Simulation summary

## PtS₂ (platinum disulfide) in P3̄m1, trigonal, -1.5% uniaxial strain parallel to [112̄0]
PBE+D3(BJ) results
V/N: 17.2 A^3/atom
expt.: unstrained PtS2 (P-3m1): volume = 18.26 Å³/atom (diffraction)